Computed values

Crystal; Symmetry; Case; experiment; Method; Result
Ag2PdBr6; R-3; -; -; HSE06; theoretical min. direct gap 1.41 eV
monoclinic Ag2FeSiS4; Pc, No. 7; -; Ag2FeSiS4 (monoclinic): density = 4.242 g/cm³ (single crystal, calculated from X-ray cell); r²SCAN; "mass per unit volume 4.26 g/cc; energy relative to competing phases 4 meV atom⁻¹; cohesive energy of the solid 3.86 eV per atom"
orthorhombic cadmium aluminum selenide (CdAl2Se4); Amm2, No. 38; -; CdAl2Se4 (I-4): volume = 25.20 Å³/atom (diffraction); HSEsol; cell volume per atom 25.5 Å³/atom
cubic Ti3Tc; Fm-3m, No. 225; non-spin-polarized; -; r²SCAN; "mass per unit volume 6.37 g/cc; cohesive energy of the solid 5.26 eV per atom; density of states at the Fermi energy 1.89 per eV per atom"